ZnAlAsS in Pmn21 by r²SCAN => volume 21.2 Å³ per atom
dhcp Al in P63/mmc by r²SCAN => volume 16.0 Å³ per atom; vs expt.: Al (Fm-3m): volume 16.41 Å³/atom (diffraction)